Within SevenNet-0 (machine-learned potential), AlCo (R$\bar{3}$m) (-0.75% strain applied along the [11$\bar{2}$0] axis) is found to have an average volume per atom of 12.8 Å³/atom.

Within DFT (LDA), CMoNTi (R3m) is found to have an average volume per atom of 9.7 Å³/atom.

C$_{2}$GeSn$_{3}$ (Imm2) was studied in MACE-MPA-0 (machine-learned potential), where its average volume per atom equals 20.0 Å³/atom.

Within PBE+U, F$_{6}$LiPdV (P$\bar{3}$1c) is found to have an average volume per atom of 12.2 Å³/atom.

Measurements on O3SrTi (Pm-3m) find a volume of 11.85 Å³/atom (diffraction). cubic O$_{3}$SrTi (Pm$\bar{3}$m) was studied in DFT (LDA), where its average volume per atom equals 11.5 Å³/atom.

BaGe$_{2}$O$_{6}$Pb (P4/mmm) was studied in MACE-MPA-0 (machine-learned potential), where its average volume per atom equals 12.3 Å³/atom.

NbO$_{6}$RuSr$_{2}$ (P4/mcc) was studied in DFT (PBEsol), where its average volume per atom equals 12.4 Å³/atom.

As measured, unstrained BCr (Cmcm) has a volume of 8.55 Å³/atom (diffraction). Within DFT (r2SCAN), orthorhombic BCr (-2% strain applied along the [010] axis) is found to have an average volume per atom of 8.1 Å³/atom.

Experimentally, C (Fd-3m) has a volume of 5.67 Å³/atom (293 K, diffraction). Within r2SCAN+rVV10, C (R$\bar{3}$m) is found to have an average volume per atom of 9.0 Å³/atom.

Experiment gives unstrained Cr2S4Zn (Fd-3m) a volume of 17.78 Å³/atom (diffraction). Within CHGNet 0.3.0 (machine-learned potential), thiospinel Cr$_{2}$S$_{4}$Zn (under biaxial strain of -0.8% in the (001) plane) is found to have an average volume per atom of 17.9 Å³/atom.

Within MACE-MPA-0 (machine-learned potential), Hf$_{3}$MoSi$_{4}$ (Pm) is found to have an average volume per atom of 16.3 Å³/atom.

Ba$_{2}$CaO$_{9}$Sn$_{3}$ (P4/mmm) was studied in DFT (PBE), where its average volume per atom equals 14.3 Å³/atom.

Experiment gives unstrained In3Pd5 (Pbam) a volume of 16.35 Å³/atom (diffraction). Within DFT (PBE), In$_{3}$Pd$_{5}$ (Pbam) (under biaxial strain of +1% in the (010) plane) is found to have an average volume per atom of 17.4 Å³/atom.

Within PET-OMat-S+D3(BJ) (machine-learned potential), GaIn$_{3}$N$_{6}$Sc$_{2}$ (Cm) (under biaxial strain of -1% in the (100) plane) is found to have an average volume per atom of 11.6 Å³/atom.

spinel In$_{2}$O$_{4}$Zn was studied in vdW-DF-cx, where its average volume per atom equals 13.0 Å³/atom.

Within DFT (PBEsol), AsCCsY$_{2}$ (P4mm) is found to have an average volume per atom of 33.6 Å³/atom.